DFT results

sphene (CaTiSiO5) [C2/c]; a Pourbaix diagram (r2SCAN, with tabulated energies of ions and oxides); log10 of its solubility in mol/kg at pH 13 and 1 V: -4.1